Relaxed structures from a DFT study of Ge on Te's site in CdTe (F-43m)

They can include metastable forms and reference structures, such as a clean host or a free molecule. Learned potentials proposed many of the starting structures, and made any amorphous part.

A periodic cell (Cd64GeTe63, charge -1, atomic moments summing to 0.6 μB), relaxed in r2SCAN+rVV10:
128
Lattice="-13.0339 0 13.0339 0 13.0339 13.0339 -13.0339 13.0339 0" pbc="T T T"
Cd -13.053 9.803 3.267
Cd -6.524 9.772 3.251
Cd -16.232 13.041 3.251
Te -14.554 14.725 4.771
Te -4.877 4.873 4.884
Te -8.142 8.128 4.893
Te -11.387 11.38 4.894
Cd -6.516 0.006 6.523
Cd -6.515 6.499 6.516
Cd -16.296 9.78 6.514
Cd -9.781 9.765 6.518
Cd -3.257 9.771 6.514
Cd -13.04 13.041 6.452
Cd -6.521 13.036 6.514
Cd -16.244 16.257 6.465
Te -4.888 8.132 8.146
Te -14.669 11.428 8.129
Te -8.144 11.39 8.145
Te -17.925 14.685 8.147
Te -11.41 14.657 8.125
Te -14.664 17.908 8.135
Te -8.147 4.874 8.155
Te -11.411 8.133 8.153
Cd -9.785 6.509 9.783
Cd -19.558 9.783 9.781
Cd -13.043 9.793 9.755
Cd -6.518 9.772 9.777
Cd -22.81 13.047 9.848
Cd -16.305 13.039 9.774
Cd -9.782 13.04 9.757
Cd -19.607 16.257 9.829
Cd -13.025 16.285 9.763
Cd -16.294 19.533 9.774
Cd -13.03 22.802 9.776
Te -11.426 4.897 11.402
Te -8.149 8.139 11.405
Te -14.69 8.174 11.388
Te -17.952 11.433 11.413
Te -11.408 11.403 11.399
Te -4.886 11.391 11.402
Te -14.669 14.666 11.404
Te -8.147 14.655 11.401
Te -17.934 17.908 11.405
Te -11.407 17.917 11.403
Te -14.669 21.162 11.4
Te -21.302 14.737 11.526
Cd -13.067 6.533 13.007
Cd -22.799 9.808 13.028
Cd -16.32 9.796 13.032
Cd -9.785 9.771 13.036
Cd -19.63 13.048 13.045
Cd -13.041 13.034 13.031
Cd -6.503 13.04 13.035
Cd -16.309 16.286 13.048
Cd -9.774 16.293 13.029
Cd -19.568 19.538 13.044
Cd -13.024 19.562 13.045
Cd -16.29 22.804 13.04
Cd -25.925 13.129 13.153
Cd -10.059 3.266 13.276
Te -14.657 24.43 14.63
Te -14.652 4.88 14.652
Te -17.916 8.133 14.663
Te -11.41 8.135 14.66
Te -21.198 11.399 14.703
Te -14.672 11.404 14.666
Te -8.147 11.402 14.658
Ge -24.441 14.525 14.67
Te -17.945 14.66 14.667
Te -11.408 14.658 14.663
Te -4.872 14.661 14.661
Te -21.199 17.917 14.665
Te -14.665 17.918 14.663
Te -8.148 17.917 14.663
Te -17.931 21.168 14.664
Te -11.406 21.19 14.665
Cd -25.811 16.294 16.057
Cd -22.96 13.127 16.19
Cd -16.276 6.501 16.277
Cd -13.032 9.772 16.286
Cd -6.503 9.791 16.295
Cd -16.311 13.042 16.292
Cd -9.776 13.032 16.295
Cd -19.606 16.274 16.313
Cd -13.04 16.293 16.297
Cd -6.508 16.285 16.28
Cd -16.306 19.542 16.299
Cd -22.789 19.562 16.308
Cd -9.789 19.561 16.282
Te -14.663 8.137 17.918
Te -17.924 11.389 17.924
Te -11.411 11.402 17.926
Te -21.192 14.597 17.915
Te -14.665 14.654 17.926
Te -8.15 14.664 17.922
Te -24.427 17.929 17.921
Te -17.935 17.902 17.918
Te -11.406 17.916 17.923
Te -21.171 21.204 17.934
Te -14.671 21.165 17.923
Te -17.907 24.462 17.917
Cd -22.791 16.269 19.507
Cd -26.061 19.543 19.54
Cd -13.03 13.041 19.57
Cd -16.303 16.288 19.555
Cd -9.791 16.284 19.565
Cd -19.555 19.543 19.551
Cd -13.045 19.543 19.557
Cd -22.808 22.827 19.57
Te -14.666 11.39 21.18
Te -17.921 14.646 21.181
Te -11.405 14.658 21.204
Te -21.187 17.903 21.173
Te -14.665 17.903 21.185
Te -24.438 21.168 21.174
Te -17.931 21.18 21.179
Te -21.186 24.464 21.201
Cd -16.287 13.037 22.813
Cd -19.548 16.288 22.8
Cd -22.804 19.545 22.802
Cd -16.301 19.543 22.802
Cd -13.063 16.27 22.852
Te -17.919 17.904 24.439
Te -21.183 21.169 24.439
Te -24.465 24.419 24.437
Te -14.653 14.595 24.45
Cd -16.251 16.273 26.04
Cd -19.546 19.546 26.061

A periodic cell (Cd64GeTe63, charge +3, atomic moments summing to 0.4 μB), relaxed in r2SCAN+rVV10:
128
Lattice="-13.0339 0 13.0339 0 13.0339 13.0339 -13.0339 13.0339 0" pbc="T T T"
Cd -3.3 6.528 3.235
Cd -6.508 9.735 3.233
Cd -6.533 3.281 3.266
Cd -9.755 6.496 3.264
Cd -0.364 3.636 3.566
Cd -9.413 12.641 3.584
Te -4.876 4.887 4.881
Te -8.144 8.149 4.878
Te -11.456 11.39 4.909
Te -14.656 14.634 4.903
Cd -6.503 0.033 6.511
Cd -9.761 3.271 6.496
Cd -3.285 3.256 6.524
Cd -13.016 6.526 6.501
Cd -6.508 6.526 6.508
Cd -9.789 9.733 6.519
Cd -16.269 9.805 6.512
Cd -0.104 6.655 6.591
Cd -6.42 12.953 6.573
Cd -13.007 13.068 6.585
Cd -9.762 16.32 6.66
Te -8.139 4.889 8.136
Te -4.879 8.153 8.129
Te -14.65 11.424 8.147
Te -8.173 11.417 8.111
Te -14.646 17.909 8.125
Te -11.413 8.142 8.16
Te -17.92 14.669 8.164
Te -11.389 14.676 8.192
Cd -9.761 0.063 9.743
Cd -12.99 3.276 9.73
Cd -9.773 6.502 9.749
Cd -3.235 6.537 9.748
Cd -6.504 9.805 9.734
Cd -6.534 3.267 9.766
Cd -16.273 6.551 9.777
Cd -19.528 9.809 9.78
Cd -13.02 9.805 9.773
Cd -9.743 13.043 9.805
Cd -16.272 13.056 9.777
Cd -13.025 16.327 9.803
Te -11.409 4.89 11.434
Te -14.656 8.185 11.4
Te -8.18 8.188 11.362
Te -17.896 11.425 11.404
Te -11.399 11.429 11.396
Te -4.869 11.41 11.377
Te -14.643 14.674 11.397
Te -8.13 14.684 11.4
Te -17.886 17.901 11.377
Te -11.381 17.934 11.404
Te -14.652 21.202 11.383
Te -21.186 14.675 11.452
Cd -0.385 12.665 12.618
Cd -6.348 6.707 12.824
Cd -9.64 3.419 12.977
Cd -13.015 6.591 13.008
Cd -16.276 9.807 13.04
Cd -9.759 9.842 13.027
Cd -3.275 9.763 13.024
Cd -6.507 13.033 12.993
Cd -19.488 13.067 13.018
Cd -13.012 13.064 13.03
Cd -16.235 16.315 13.027
Cd -9.764 16.302 13.034
Cd -3.324 16.276 13.02
Cd -13.04 19.558 12.995
Cd -9.798 22.747 13.026
Te -14.692 4.932 14.572
Te -17.917 8.15 14.624
Te -11.415 8.215 14.637
Te -21.139 11.377 14.578
Te -14.642 11.429 14.649
Te -17.852 14.656 14.642
Te -8.127 11.436 14.653
Te -11.387 14.676 14.653
Te -4.924 14.677 14.651
Te -14.632 17.934 14.657
Te -8.135 17.926 14.652
Te -11.39 21.137 14.653
Te -17.912 21.196 14.697
Te -14.678 24.423 14.702
Te -21.072 18.042 14.767
Ge -22.88 16.263 15.984
Cd -9.727 6.8 16.313
Cd -13.022 9.843 16.3
Cd -6.484 9.868 16.288
Cd -16.232 13.045 16.302
Cd -9.756 13.069 16.277
Cd -3.298 13.082 16.255
Cd -19.298 16.341 16.297
Cd -13 16.307 16.277
Cd -16.225 19.57 16.28
Cd -13.004 22.754 16.252
Te -14.673 8.165 17.862
Te -17.918 11.404 17.865
Te -11.38 11.44 17.914
Te -14.631 14.685 17.914
Te -8.135 14.671 17.921
Te -21.158 14.77 17.88
Te -11.396 17.927 17.921
Te -24.336 17.975 17.9
Te -14.641 21.206 17.928
Te -17.881 24.482 17.932
Te -17.843 17.994 17.976
Te -21.101 21.286 17.984
Cd -16.297 9.787 19.531
Cd -13.03 13.042 19.538
Cd -9.753 9.873 19.567
Cd -16.215 16.315 19.554
Cd -19.506 19.608 19.579
Te -17.932 14.717 21.137
Te -24.379 21.184 21.148
Te -14.659 11.408 21.157
Te -11.394 14.675 21.155
Te -21.133 17.971 21.19
Te -14.635 17.955 21.197
Te -17.886 21.227 21.195
Te -21.145 24.487 21.207
Cd -13.019 9.757 22.747
Cd -16.33 13.047 22.732
Cd -19.543 16.312 22.825
Cd -22.794 19.562 22.83
Te -14.701 14.723 24.368
Te -17.907 17.947 24.42
Te -21.156 21.198 24.423
Te -24.38 24.416 24.386
Cd -19.559 19.549 26.054

A periodic cell (Cd64GeTe63, charge -2), relaxed in r2SCAN+rVV10:
128
Lattice="-13.0339 0 13.0339 0 13.0339 13.0339 -13.0339 13.0339 0" pbc="T T T"
Cd -6.494 3.249 3.254
Cd -9.781 6.537 3.252
Cd -13.044 9.824 3.271
Cd -16.24 13.018 3.268
Te -4.883 4.89 4.895
Te -8.141 8.148 4.893
Te -11.37 11.408 4.88
Te -14.658 14.691 4.883
Cd -9.776 3.25 6.537
Cd -13.037 6.51 6.525
Cd -6.516 6.517 6.518
Cd -9.793 9.783 6.511
Cd -13.045 13.018 6.465
Cd -16.283 16.275 6.513
Te -11.401 8.139 8.147
Te -4.882 8.15 8.149
Te -14.66 11.395 8.146
Te -8.139 11.403 8.141
Te -17.921 14.658 8.147
Te -11.409 14.658 8.12
Te -14.667 17.927 8.147
Te -8.137 4.889 8.151
Cd -13.028 3.256 9.843
Cd -9.788 6.507 9.788
Cd -13.04 9.76 9.777
Cd -6.513 9.787 9.779
Cd -22.797 13.018 9.829
Cd -16.297 13.019 9.771
Cd -9.783 13.038 9.753
Cd -19.554 16.274 9.786
Cd -13.029 16.281 9.755
Cd -16.284 19.555 9.783
Te -11.352 4.87 11.419
Te -14.654 8.126 11.414
Te -8.135 8.147 11.4
Te -17.922 11.395 11.408
Te -11.401 11.399 11.402
Te -4.877 11.405 11.405
Te -21.185 14.694 11.412
Te -14.667 14.66 11.401
Te -8.147 14.654 11.405
Te -17.919 17.927 11.401
Te -11.412 17.918 11.405
Te -14.662 21.19 11.406
Cd -16.224 3.258 13.03
Cd -13.032 6.444 13.034
Cd -22.797 9.821 13.02
Cd -16.291 9.76 13.028
Cd -9.78 9.754 13.04
Cd -19.602 13.019 13.023
Cd -13.039 13.025 13.029
Cd -6.494 13.04 13.043
Cd -16.311 16.282 13.039
Cd -9.772 16.294 13.031
Cd -13.025 19.571 13.043
Cd -19.55 19.55 13.052
Cd -16.273 22.829 13.06
Cd -25.869 13.215 13.228
Cd -22.964 16.112 13.205
Te -21.183 17.913 14.618
Te -14.64 24.455 14.631
Te -14.646 4.865 14.71
Te -17.921 8.137 14.663
Te -11.405 8.12 14.662
Te -21.186 11.404 14.695
Te -14.665 11.398 14.666
Te -8.142 11.4 14.66
Ge -24.417 14.676 14.672
Te -17.946 14.658 14.659
Te -11.404 14.656 14.663
Te -4.859 14.661 14.665
Te -14.662 17.918 14.657
Te -8.145 17.918 14.671
Te -17.911 21.182 14.664
Te -11.403 21.205 14.665
Cd -22.989 13.182 16.106
Cd -25.901 16.094 16.126
Cd -16.279 6.502 16.273
Cd -19.556 9.78 16.273
Cd -13.029 9.752 16.287
Cd -16.313 13.037 16.284
Cd -9.769 13.026 16.297
Cd -19.617 16.288 16.293
Cd -13.036 16.293 16.296
Cd -22.815 19.477 16.29
Cd -16.297 19.544 16.299
Cd -19.552 22.794 16.299
Te -14.669 8.142 17.928
Te -17.926 11.4 17.926
Te -11.407 11.398 17.922
Te -21.198 14.612 17.9
Te -14.662 14.653 17.921
Te -8.141 14.662 17.924
Te -24.49 17.904 17.909
Te -17.928 17.901 17.911
Te -11.397 17.918 17.922
Te -21.192 21.161 17.91
Te -14.657 21.17 17.919
Te -17.92 24.43 17.918
Cd -19.56 13.06 19.538
Cd -22.812 16.286 19.477
Cd -26.048 19.543 19.545
Cd -19.559 19.533 19.542
Cd -22.803 22.794 19.55
Cd -16.285 9.786 19.551
Cd -13.023 13.039 19.571
Cd -16.292 16.294 19.554
Cd -16.293 22.798 19.55
Cd -19.546 26.055 19.556
Te -14.662 11.404 21.189
Te -17.917 14.659 21.182
Te -11.398 14.659 21.205
Te -21.192 17.899 21.169
Te -14.649 17.901 21.189
Te -24.438 21.177 21.187
Te -17.923 21.159 21.177
Te -21.183 24.43 21.181
Cd -16.274 13.061 22.826
Cd -19.549 16.292 22.805
Cd -22.803 19.54 22.8
Cd -16.287 19.535 22.812
Cd -26.041 22.824 22.824
Cd -19.55 22.797 22.808
Te -17.914 17.902 24.446
Te -21.183 21.169 24.44
Te -14.638 14.616 24.461
Te -24.47 24.45 24.457
Cd -19.544 19.543 26.062

A periodic cell (Cd64GeTe63, atomic moments summing to 1.1 μB), relaxed in r2SCAN+rVV10:
128
Lattice="-13.0339 0 13.0339 0 13.0339 13.0339 -13.0339 13.0339 0" pbc="T T T"
Cd -3.244 6.489 3.247
Cd -13.027 9.843 3.241
Cd -9.786 6.534 3.25
Te -4.885 4.878 4.886
Te -8.15 8.148 4.889
Te -11.36 11.457 4.851
Te -14.641 14.629 4.871
Cd -13.033 6.543 6.501
Cd -6.522 6.512 6.513
Cd -16.288 9.786 6.512
Cd -9.786 9.794 6.501
Cd -3.258 9.755 6.507
Cd -13.009 13.008 6.521
Cd -6.491 13.005 6.545
Cd -16.28 16.281 6.504
Cd -13.029 19.531 6.51
Te -8.151 4.877 8.149
Te -11.395 8.146 8.15
Te -4.891 8.137 8.145
Te -17.924 14.66 8.146
Te -11.398 14.669 8.148
Te -14.663 17.911 8.144
Te -14.658 11.403 8.155
Te -8.151 11.394 8.157
Cd -3.293 13.002 9.743
Cd -16.297 6.529 9.777
Cd -9.788 6.492 9.787
Cd -19.559 9.785 9.782
Cd -13.03 9.768 9.783
Cd -6.528 9.755 9.781
Cd -0.003 9.784 9.785
Cd -16.291 13.034 9.781
Cd -9.774 13.039 9.779
Cd -19.568 16.28 9.788
Cd -13.028 16.291 9.781
Cd -6.516 16.304 9.787
Cd -16.296 19.543 9.775
Cd -9.78 19.58 9.798
Te -11.413 4.843 11.428
Te -14.657 8.139 11.417
Te -8.159 8.124 11.413
Te -17.922 11.405 11.415
Te -11.402 11.404 11.409
Te -4.903 11.392 11.405
Te -21.205 14.628 11.421
Te -14.664 14.666 11.411
Te -8.147 14.67 11.409
Te -17.931 17.912 11.407
Te -11.406 17.931 11.409
Te -14.671 21.177 11.402
Cd -12.991 0.234 13.047
Cd -19.565 6.54 13.039
Cd -13.033 6.499 13.042
Cd -22.823 9.847 13.047
Cd -16.292 9.771 13.041
Cd -9.777 9.771 13.036
Cd -3.247 9.79 13.038
Cd -13.035 13.032 13.036
Cd -6.515 13.04 13.034
Cd -16.294 16.294 13.043
Cd -9.778 16.299 13.037
Cd -19.568 19.527 13.044
Cd -13.028 19.57 13.04
Cd -19.56 13.009 13.064
Cd -22.866 16.199 13.083
Ge -24.454 14.581 14.646
Te -14.624 24.493 14.6
Te -14.623 4.831 14.672
Te -17.922 8.146 14.679
Te -11.406 8.139 14.664
Te -14.666 11.406 14.669
Te -8.149 11.405 14.659
Te -21.236 11.474 14.723
Te -17.93 14.669 14.67
Te -11.41 14.667 14.664
Te -4.883 14.669 14.658
Te -21.213 17.878 14.666
Te -14.662 17.933 14.662
Te -8.15 17.93 14.666
Te -17.928 21.18 14.651
Te -11.406 21.209 14.661
Cd -19.579 9.797 16.283
Cd -13.036 9.773 16.293
Cd -6.519 9.775 16.287
Cd -16.298 13.04 16.295
Cd -9.781 13.033 16.289
Cd -3.25 13.009 16.26
Cd -22.867 13.295 16.274
Cd -25.985 16.197 16.266
Cd -19.54 16.308 16.316
Cd -13.038 16.3 16.293
Cd -6.521 16.29 16.286
Cd -22.811 19.545 16.293
Cd -16.279 19.577 16.289
Te -14.658 8.124 17.914
Te -17.917 11.392 17.918
Te -11.412 11.405 17.922
Te -14.668 14.671 17.922
Te -8.153 14.664 17.919
Te -24.425 17.889 17.913
Te -11.406 17.93 17.919
Te -17.909 17.951 17.924
Te -21.184 21.179 17.918
Te -14.645 21.221 17.901
Te -17.922 24.442 17.912
Te -21.123 14.685 17.984
Cd -9.782 9.774 19.549
Cd -6.522 13.034 19.546
Cd -9.787 16.291 19.548
Cd -13.041 13.04 19.551
Cd -22.779 16.308 19.58
Cd -16.292 16.306 19.55
Cd -19.548 19.567 19.558
Te -14.666 11.391 21.166
Te -17.925 14.681 21.18
Te -11.415 14.667 21.183
Te -21.173 17.955 21.208
Te -14.665 17.951 21.166
Te -24.449 21.179 21.178
Te -17.921 21.2 21.184
Te -21.189 24.44 21.178
Cd -9.811 13.007 22.81
Cd -13.063 16.301 22.797
Te -14.729 14.673 24.374
Te -17.931 17.948 24.447
Te -21.199 21.222 24.464
Te -24.495 24.478 24.465
Cd -16.296 16.301 26.052

A periodic cell (Cd64GeTe63, charge +2), relaxed in r2SCAN+rVV10:
128
Lattice="-13.0339 0 13.0339 0 13.0339 13.0339 -13.0339 13.0339 0" pbc="T T T"
Cd -9.801 9.88 0.076
Cd -16.175 13.104 3.245
Cd -9.767 6.526 3.268
Cd -12.96 9.698 3.292
Cd -3.539 6.793 3.352
Ge -12.011 15.252 3.492
Cd -10.021 13.282 3.685
Te -14.368 14.692 4.81
Te -4.896 4.89 4.88
Te -8.126 8.165 4.867
Te -11.435 11.296 5.035
Cd -3.132 3.335 6.425
Cd -0.084 6.391 6.414
Cd -9.763 3.298 6.468
Cd -13.035 6.528 6.511
Cd -6.528 6.529 6.529
Cd -3.277 9.793 6.525
Cd -9.694 9.699 6.609
Cd -13.043 12.956 6.642
Cd -6.447 12.965 6.601
Cd -9.704 16.319 6.626
Te -17.835 14.67 7.981
Te -8.175 4.907 8.15
Te -11.426 8.135 8.18
Te -4.88 8.14 8.151
Te -14.776 11.44 8.178
Te -8.118 11.383 8.215
Te -11.353 14.622 8.166
Te -14.628 17.888 8.188
Cd -6.426 3.25 9.621
Cd -13.013 9.89 9.707
Cd -6.645 16.282 9.702
Cd -9.805 6.522 9.805
Cd -6.481 9.752 9.826
Cd -9.751 13.013 9.844
Cd -16.378 13.097 9.819
Cd -12.975 16.237 9.793
Cd -16.293 19.55 9.783
Cd -9.849 19.645 9.812
Te -14.762 8.321 11.255
Te -21.135 14.627 11.258
Te -11.533 4.915 11.441
Te -8.139 8.112 11.434
Te -11.399 11.388 11.442
Te -4.845 11.408 11.44
Te -18.041 11.476 11.414
Te -14.658 14.655 11.401
Te -8.128 14.661 11.444
Te -17.929 17.891 11.374
Te -11.395 17.922 11.402
Te -14.635 21.184 11.377
Cd -9.395 3.609 12.601
Cd -0.358 12.671 12.598
Cd -13.109 6.803 12.893
Cd -3.552 16.383 12.889
Cd -16.367 9.848 13.005
Cd -13.044 13.028 13.043
Cd -16.271 16.304 13.013
Cd -9.77 16.306 13.043
Cd -19.508 19.535 13.04
Cd -13.04 19.535 13.018
Cd -16.267 22.775 13.046
Cd -9.753 9.757 13.057
Cd -6.487 13.026 13.062
Cd -19.651 13.056 13.114
Te -15.192 5.422 14.262
Te -18.131 8.352 14.636
Te -17.903 14.652 14.629
Te -11.415 14.676 14.645
Te -11.386 21.163 14.635
Te -11.418 8.125 14.676
Te -14.693 11.404 14.65
Te -8.145 11.415 14.666
Te -4.851 14.684 14.681
Te -21.141 17.869 14.699
Te -14.661 17.922 14.656
Te -8.141 17.95 14.652
Te -17.895 21.159 14.67
Te -14.6 24.406 14.702
Te -21.513 11.736 14.781
Cd -13.377 3.563 14.88
Cd -19.789 10.011 16.242
Cd -13.053 9.796 16.264
Cd -6.515 9.767 16.262
Cd -16.305 13.03 16.299
Cd -9.793 13.053 16.267
Cd -19.466 16.231 16.32
Cd -13.033 16.293 16.284
Cd -6.533 16.311 16.266
Cd -22.889 19.433 16.269
Cd -16.267 19.53 16.305
Te -24.486 17.623 17.824
Te -21.232 21.128 17.827
Te -17.874 24.48 17.828
Te -14.672 8.161 17.911
Te -17.948 11.391 17.897
Te -11.424 11.418 17.885
Te -14.687 14.681 17.903
Te -8.156 14.681 17.886
Te -17.924 17.938 17.93
Te -11.419 17.943 17.905
Te -14.673 21.188 17.928
Te -21.073 14.708 18.06
Cd -9.778 9.765 19.461
Cd -13.075 13.025 19.502
Cd -6.508 13.031 19.462
Cd -16.299 16.3 19.546
Cd -19.576 19.585 19.509
Cd -16.315 22.84 19.508
Te -24.461 21.099 21.012
Te -11.437 14.697 21.094
Te -17.974 21.24 21.122
Te -21.189 24.443 21.082
Te -14.694 11.444 21.182
Te -17.921 14.698 21.208
Te -21.222 18.046 21.203
Te -14.698 17.962 21.169
Cd -13.043 9.69 22.653
Cd -9.806 13.057 22.657
Cd -13.042 16.311 22.71
Cd -16.348 19.608 22.749
Cd -16.307 13.08 22.834
Cd -19.59 22.848 22.776
Te -18.106 18.028 24.283
Te -24.416 24.393 24.293
Te -21.259 21.302 24.444
Te -14.697 14.807 24.468
Cd -19.63 19.63 26.037

A periodic cell (Cd64GeTe63, charge +4), relaxed in r2SCAN+rVV10:
128
Lattice="-13.0339 0 13.0339 0 13.0339 13.0339 -13.0339 13.0339 0" pbc="T T T"
Cd -3.324 6.516 3.229
Cd -6.529 9.724 3.228
Cd -6.551 3.284 3.267
Cd -9.765 6.497 3.267
Cd -0.472 3.714 3.691
Cd -9.336 12.588 3.693
Te -4.895 4.892 4.883
Te -8.149 8.145 4.882
Te -11.467 11.401 4.919
Te -14.679 14.614 4.925
Cd -6.523 0.031 6.508
Cd -9.762 3.285 6.479
Cd -3.314 3.253 6.516
Cd -6.512 6.529 6.52
Cd -9.801 9.722 6.506
Cd -16.285 9.805 6.519
Cd -13.026 13.05 6.603
Cd -0.201 6.757 6.724
Cd -6.318 12.858 6.714
Cd -9.778 16.325 6.824
Te -8.148 4.892 8.138
Te -11.434 8.16 8.149
Te -4.89 8.155 8.142
Te -8.204 11.407 8.133
Te -14.67 17.891 8.14
Te -14.666 11.415 8.162
Te -17.914 14.653 8.153
Te -11.429 14.65 8.237
Cd -6.519 3.251 9.719
Cd -9.801 6.518 9.709
Cd -16.29 6.544 9.777
Cd -3.264 6.524 9.77
Cd -19.549 9.805 9.782
Cd -13.032 9.799 9.785
Cd -6.532 9.781 9.757
Cd -16.279 13.049 9.789
Cd -9.748 13.039 9.844
Cd -13.04 16.334 9.839
Cd -6.527 16.322 9.844
Cd -9.768 19.571 9.853
Te -11.473 4.93 11.38
Te -14.668 8.175 11.398
Te -8.206 8.156 11.384
Te -17.904 11.412 11.402
Te -11.414 11.421 11.409
Te -4.895 11.405 11.383
Te -21.143 14.609 11.385
Te -14.658 14.673 11.408
Te -8.145 14.686 11.427
Te -17.928 17.889 11.395
Te -11.397 17.94 11.428
Te -14.674 21.194 11.392
Cd -9.34 3.706 12.563
Cd -0.424 12.637 12.604
Cd -6.308 6.756 12.833
Cd -13.035 6.608 13.03
Cd -16.28 9.797 13.037
Cd -3.297 9.757 13.031
Cd -9.751 9.855 13.029
Cd -19.464 13.048 13.039
Cd -6.515 13.027 13.008
Cd -13.024 13.059 13.042
Cd -16.229 16.333 13.026
Cd -3.337 16.274 13.031
Cd -13.052 19.569 13.014
Cd -6.535 19.56 13.037
Cd -9.819 22.762 13.044
Cd -9.781 16.305 13.06
Te -14.689 4.929 14.588
Te -17.92 8.159 14.632
Te -11.436 8.243 14.629
Te -21.151 11.398 14.594
Te -17.831 14.65 14.637
Te -14.658 11.423 14.654
Te -8.143 11.444 14.668
Te -11.404 14.676 14.662
Te -4.939 14.685 14.658
Te -14.638 17.939 14.667
Te -8.146 17.936 14.658
Te -11.402 21.15 14.665
Te -17.922 21.198 14.734
Te -14.706 24.423 14.707
Te -21.207 17.92 14.836
Ge -22.984 16.145 16.114
Cd -9.766 6.851 16.298
Cd -13.036 9.855 16.314
Cd -6.507 9.876 16.303
Cd -16.224 13.041 16.318
Cd -9.777 13.072 16.289
Cd -3.327 13.08 16.256
Cd -19.24 16.326 16.29
Cd -13.007 16.305 16.286
Cd -16.21 19.573 16.298
Cd -13.016 22.765 16.251
Te -14.682 8.155 17.857
Te -17.935 11.407 17.859
Te -11.397 11.443 17.924
Te -14.64 14.687 17.922
Te -8.145 14.674 17.919
Te -21.209 14.87 17.89
Te -24.263 17.92 17.891
Te -11.408 17.937 17.92
Te -14.646 21.225 17.936
Te -17.898 24.481 17.941
Te -17.859 18.01 17.978
Te -21.118 21.27 17.979
Cd -16.311 9.779 19.53
Cd -13.059 13.026 19.549
Cd -16.22 16.324 19.544
Cd -13.029 19.562 19.531
Cd -9.762 9.873 19.557
Cd -19.511 19.62 19.589
Te -11.407 14.684 21.122
Te -14.685 11.402 21.167
Te -17.937 14.757 21.164
Te -21.123 18.009 21.237
Te -14.653 17.967 21.19
Te -24.366 21.196 21.176
Te -17.898 21.233 21.203
Te -21.158 24.48 21.199
Cd -16.348 13.048 22.75
Cd -9.811 13.079 22.734
Cd -13.025 16.279 22.726
Cd -13.038 9.754 22.765
Te -14.716 14.724 24.375
Te -17.912 17.964 24.445
Te -24.393 24.42 24.386
Te -21.164 21.222 24.452

A periodic cell (Cd64GeTe63, charge -1, atomic moments summing to 0.5 μB), relaxed in r2SCAN+rVV10:
128
Lattice="-13.0339 0 13.0339 0 13.0339 13.0339 -13.0339 13.0339 0" pbc="T T T"
Cd -13.052 9.802 3.265
Cd -6.522 9.766 3.252
Cd -16.229 13.042 3.254
Te -14.545 14.73 4.765
Te -4.875 4.87 4.887
Te -8.141 8.126 4.894
Te -11.387 11.378 4.899
Cd -6.512 6.493 6.519
Cd -9.778 9.758 6.521
Cd -3.257 9.767 6.513
Cd -19.546 13.039 6.525
Cd -13.044 13.041 6.452
Cd -6.518 13.029 6.517
Cd -16.239 16.244 6.461
Cd -13.03 19.538 6.51
Te -4.889 8.135 8.146
Te -14.67 11.43 8.125
Te -17.926 14.69 8.147
Te -11.412 14.655 8.121
Te -14.667 17.904 8.133
Te -8.145 4.871 8.157
Te -11.413 8.135 8.153
Te -8.148 11.392 8.15
Cd -9.781 6.505 9.78
Cd -19.557 9.782 9.78
Cd -13.045 9.793 9.753
Cd -6.519 9.767 9.778
Cd -22.806 13.047 9.848
Cd -16.309 13.038 9.77
Cd -9.784 13.037 9.758
Cd -3.258 13.029 9.777
Cd -19.61 16.246 9.833
Cd -13.029 16.281 9.763
Cd -6.516 16.289 9.771
Cd -16.298 19.527 9.772
Cd -9.77 19.543 9.772
Cd -13.032 22.795 9.774
Te -11.433 4.902 11.402
Te -8.151 8.137 11.408
Te -14.692 8.181 11.384
Te -17.957 11.438 11.414
Te -11.408 11.404 11.398
Te -4.892 11.392 11.406
Te -14.672 14.666 11.403
Te -8.148 14.653 11.4
Te -17.938 17.906 11.404
Te -11.41 17.915 11.402
Te -14.672 21.16 11.399
Te -21.308 14.741 11.532
Cd -13.071 6.537 13.006
Cd -22.798 9.805 13.03
Cd -16.322 9.797 13.03
Cd -9.785 9.77 13.035
Cd -19.632 13.047 13.043
Cd -13.042 13.031 13.028
Cd -6.505 13.037 13.036
Cd -16.311 16.283 13.045
Cd -9.774 16.288 13.029
Cd -19.566 19.533 13.043
Cd -6.514 19.544 13.029
Cd -13.027 19.557 13.043
Cd -16.29 22.8 13.041
Cd -25.924 13.128 13.141
Cd -10.068 3.27 13.279
Te -14.649 4.883 14.65
Te -14.654 24.435 14.627
Te -17.918 8.136 14.661
Te -11.409 8.134 14.66
Te -21.197 11.4 14.708
Te -14.672 11.406 14.665
Te -8.146 11.403 14.657
Ge -24.44 14.518 14.669
Te -17.95 14.659 14.664
Te -11.408 14.657 14.661
Te -4.87 14.658 14.662
Te -21.203 17.917 14.671
Te -14.669 17.916 14.662
Te -8.148 17.916 14.665
Te -17.931 21.17 14.665
Te -11.407 21.197 14.664
Cd -25.798 16.297 16.052
Cd -22.959 13.127 16.198
Cd -16.281 6.498 16.28
Cd -13.032 9.771 16.287
Cd -6.5 9.793 16.296
Cd -16.311 13.04 16.289
Cd -9.774 13.03 16.295
Cd -19.599 16.273 16.311
Cd -13.04 16.289 16.295
Cd -6.508 16.282 16.284
Cd -16.303 19.543 16.299
Cd -22.785 19.567 16.312
Cd -9.786 19.557 16.285
Te -14.662 8.136 17.916
Te -17.921 11.392 17.921
Te -11.409 11.405 17.926
Te -21.19 14.607 17.916
Te -14.666 14.654 17.925
Te -8.15 14.665 17.924
Te -24.42 17.931 17.92
Te -17.936 17.908 17.919
Te -11.405 17.916 17.924
Te -21.165 21.211 17.937
Te -14.67 21.175 17.923
Te -17.902 24.467 17.916
Cd -22.791 16.269 19.515
Cd -16.297 22.813 19.548
Cd -13.029 13.039 19.569
Cd -16.3 16.29 19.552
Cd -9.788 16.283 19.566
Cd -19.554 19.546 19.551
Cd -13.043 19.544 19.554
Cd -22.806 22.827 19.572
Te -14.664 11.392 21.177
Te -17.923 14.654 21.18
Te -11.404 14.658 21.206
Te -21.183 17.908 21.173
Te -14.668 17.911 21.185
Te -24.435 21.169 21.174
Te -17.93 21.185 21.18
Te -21.187 24.467 21.204
Cd -13.063 16.271 22.844
Cd -16.301 19.547 22.803
Te -14.656 14.606 24.448
Te -17.917 17.911 24.439
Te -21.18 21.176 24.44
Te -24.463 24.417 24.434
Cd -16.257 16.273 26.045
